| Formula | Symmetry | Case | Method | Remark | Top optical phonon [cm-1] | observed |
|---|---|---|---|---|---|---|
| zinc-blende InP | F-43m | -1.5% biaxial strain in the (001) plane | GFN1-xTB (tight binding) | without LO-TO splitting | 341 | unstrained InP (zinc blende (B3), F-43m): highest zone-centre phonon = 306.9 cm⁻¹ (confocal micro-Raman) |
| InGaAl2N4 | P-42m | - | PET-OMat-S (machine-learned potential) | without LO-TO splitting | 662 | - |
| Mo2S3Te | P3m1 | +1.5% uniaxial strain along [0001] | PET-OMat-S+D3(BJ) (machine-learned potential) | without LO-TO splitting | 449 | - |
| rhombohedral nickel bromide | R3̄m | - | r²SCAN+rVV10 | without LO-TO splitting | 223 | - |
| CsHgSe | Cmcm | - | MACE-MPA-0 (machine-learned potential) | doubtful: it relaxed to a cell whose proportions differ from the given one's by over 8%; without LO-TO splitting | 136 | - |
| rock-salt vanadium carbide | Fm3̄m | at 12 GPa | DFT-LDA | without LO-TO splitting | 622 | - |
| tetragonal Ni₂Pt | I4/mmm | - | GGA-PBE | without LO-TO splitting | 246 | - |
| spinel CdY₂S₄ | - | +1% biaxial strain in the (001) plane, other dimensions held | GGA-PBEsol | without LO-TO splitting | 322 | - |
| anatase TiO2 | I41/amd | +3% biaxial strain in the (001) plane | Buckingham (force field) | without LO-TO splitting | 709 | unstrained TiO2 (anatase, I41/amd): highest zone-centre phonon = 639 cm⁻¹ (powder, Raman) |
| Ta2Ti3CN4 | Cm | - | PET-MAD-S 1.6 (machine-learned potential) | without LO-TO splitting | 653 | - |
| cubic TiVSi | F4̄3m | - | GGA-PBEsol | without LO-TO splitting | 324 | - |
| monoclinic Sn₅MgO₆ | Cm | - | PBE+D3(BJ) | without LO-TO splitting | 564 | - |